formula, symmetry, system, theory, remark, calculated E_g^dir [eV], measured
tetragonal BiOBr, -, -, HSE06, -, 3.68, "smallest direct gap = 3.0 eV (293 K, optical absorption)"
InBiBa₂Se₅, Cmc2₁, r2SCAN+rVV10 optimized structure, CAM-B3LYP, -, 4.54, -
CsB3O5, P212121, on the r2SCAN structure, LC-ωPBE, -, 12.85, optical gap = 7.42 eV (absorption edge)
Sr3Cr2O8, R-3m, -, r²SCAN0, -, 3.43, -
dolomite CaMgC₂O₆, -, -, HSE06+D3, -, 7.75, -
aeschynite-type Ta₂CaO₆, -, -, r²SCANh, -, 4.96, -
half-Heusler CdLiP, -, at the r²SCAN equilibrium geometry, HSE06, -, 1.41, band gap = 1.3 eV (half-Heusler)
phenacite-type MoLi₂O₄, -, -, r²SCAN, -, 4.87, -
orpiment (As₂S₃), P2₁/c, r2SCAN+rVV10 optimized structure, HSE06 with spin-orbit coupling, -, 2.93, "As2S3 (phase not stated): smallest direct gap = 2.9 eV (single crystal, optical absorption and reflectivity)"
SnGa₄S₇, Pc, at the r²SCAN equilibrium geometry, mBJ, -, 3.32, band gap = 3.1 eV (monoclinic)
Rb2In2(Te4O10)(TeO3)2, P-1, on the r2SCAN structure, HISS, -, 4.96, -
CsTmCdTe3, Cmcm, -, HSEsol, 4f levels left out, 2.18, band gap = 2.01 eV (orthorhombic)
K2Si4O9, P63/m, -, r²SCAN, -, 5.90, -
marcasite-type RuSb₂, -, -, HSE06, -, 0.93, "smallest direct gap = 0.79 eV (orthorhombic marcasite-type, single crystal, along c, infrared reflectivity)"
ScCl₃, R3̄, -, BLYP, it relaxed far from the starting structure, 3.81, -
cubic Li₂S, -, -, BEEF-vdW, -, 4.49, -